First-principles data

## KCO2H (space group Cmcm)
vdW-DF-cx results
atomic volume: 13.6 Å3/atom

## CaS2C2O6F6 (space group R-3)
rev-vdW-DF2 results
remark: doubtful: the pseudopotential, basis or grid may have caused an error
atomic volume: 14.8 Å3/atom

## CuHg2AlSe4 (space group I-42m)
PBEsol results
atomic volume: 24.9 Å3/atom

## Pd6NiBi (space group P4/mmm)
PBEsol results
atomic volume: 15.2 Å3/atom

## t-LaVO4
SOGGA results
atomic volume: 14.8 Å3/atom
measured: LaVO4 (P21/c): volume = 13.91 Å³/atom (diffraction)

## Ru3Si2B2 (space group Cmmm)
r2SCAN+SOC results
atomic volume: 10.9 Å3/atom

## epsilon-Fe2N-type W2C, -2% biaxial strain parallel to (11-20)
r2SCAN results
atomic volume: 12.2 Å3/atom

## V2InO6 (space group C2/m), +1.5% biaxial strain in the (001) plane
PBEsol results
atomic volume: 11.5 Å3/atom

## ScOCl (space group C2/m)
LDA results
atomic volume: 16.9 Å3/atom

## C4H5N3O5 (space group P-1)
r2SCAN+D3(BJ) results
atomic volume: 9.4 Å3/atom
measured: volume = 9.84 Å³/atom (170 K, diffraction)

## CoPtNi5 (space group R3m)
MACE-MPA-0 (machine-learned potential) results
atomic volume: 11.9 Å3/atom

## Ta4Nb3W (space group P4/mmm), +0.8% uniaxial strain along [100]
PBEsol results
atomic volume: 17.3 Å3/atom

## Ge3SeTe2 (space group P-3m1)
r2SCAN results
atomic volume: 25.0 Å3/atom

## ScNbP2 (space group P4/mmm)
PBEsol results
atomic volume: 16.6 Å3/atom

## Zn2NF (space group I41/amd)
SevenNet-l3i5 (machine-learned potential) results
atomic volume: 11.5 Å3/atom

## MgPtAu6 (space group I4/mmm)
PBEsol results
atomic volume: 16.6 Å3/atom

## C22H17N (space group C2), pressurized to 2 GPa
rVV10 results
atomic volume: 8.5 Å3/atom
measured: C22H17N (C2) at ambient pressure: volume = 9.67 Å³/atom (133 K, diffraction)

## alpha-As
LDA results
atomic volume: 20.4 Å3/atom
measured: volume = 21.33 Å³/atom (78 K, diffraction)

## AlB2-type MnB2
r2SCAN results
remark: not the ground state
atomic volume: 7.9 Å3/atom
measured: volume = 7.93 Å³/atom (diffraction)

## C5H10N10O2 (space group P-1)
HSE06+D3(BJ) results
atomic volume: 10.6 Å3/atom
measured: volume = 10.41 Å³/atom (100 K, diffraction)

## Al2SeS (space group R3m)
r2SCAN+D3(BJ) results
atomic volume: 23.2 Å3/atom

## NbW2Mo4 (space group C2/m), +1.6% uniaxial strain along [001]
PBEsol results
atomic volume: 15.8 Å3/atom

## Hf4TaC5 (space group I4/m)
PBEsol results
atomic volume: 11.9 Å3/atom

## HfMo2CrN4 (space group P-6m2), ordered P-6m2 structure with 14% unlike-atom pairs
PBEsol results
atomic volume: 9.8 Å3/atom

## CoAgAl2 (space group Fm-3m), pressurized to 10 GPa
PBEsol results
atomic volume: 12.7 Å3/atom

## Zn7S5SeTe (space group R3m)
r2SCAN results
atomic volume: 21.2 Å3/atom

## WGe2 (space group I4/mmm), -2.4% biaxial strain parallel to (110)
HSE12s results
atomic volume: 14.3 Å3/atom

## ordered In0.8Al0.2As0.2Sb0.8 (space group R3m), -1% biaxial strain parallel to (0001)
r2SCAN results
atomic volume: 32.2 Å3/atom

## ordered Zr0.8Ti0.2Mg (space group P4/mmm)
r2SCAN results
atomic volume: 21.2 Å3/atom

## Ga7As6Sb (space group R3m), +2% biaxial strain parallel to (0001)
PBEsol results
atomic volume: 24.2 Å3/atom

## TaIr (space group Pm-3m)
vdW-DF3-opt1 results
atomic volume: 16.2 Å3/atom
measured: TaIr (Pmma): volume = 15.47 Å³/atom (diffraction)

## Nb3Mo2Cu2 (space group R3m), at 1.5 GPa
r2SCAN results
atomic volume: 15.8 Å3/atom